SnSi7C8 in R3m, +1% biaxial strain in the (0001) plane
functional: GGA-PBEsol
cell volume per atom: 11.2 Å3/atom

zirconium tungsten carbide (ZrW2C2) in Immm
functional: r²SCAN
cell volume per atom: 13.4 Å3/atom

tetragonal strontium zirconium oxide
functional: GGA-PBEsol
cell volume per atom: 13.7 Å3/atom
experimental value: SrZrO3 (Pnma): volume 13.79 Å³/atom (diffraction)

Nb3Co2Al3 intermetallic in P-62m
functional: PET-OMat-S (machine-learned potential)
cell volume per atom: 15.6 Å3/atom

ordered HfSn0.5Ge0.5O4 in I-4m2
functional: GGA-PBEsol
cell volume per atom: 12.2 Å3/atom

C8H6Br4 in P-1, at 4 GPa
functional: HSE06+D3
cell volume per atom: 12.3 Å3/atom
experimental value: C8H6Br4 (P-1) at ambient pressure: volume 14.70 Å³/atom (100 K, diffraction)

lead tellurite (PbTeO3) in P21/c
functional: GGA-PBEsol
cell volume per atom: 17.4 Å3/atom
experimental value: PbTeO3 (C2/c): volume 17.46 Å³/atom (295 K, diffraction)

8H-ZnS in P63mc, +2.4% biaxial strain in the (11-20) plane
functional: Stillinger-Weber (force field)
cell volume per atom: 20.2 Å3/atom
experimental value: unstrained ZnS (8-layer polytype, P63mc): volume 19.71 Å³/atom (diffraction)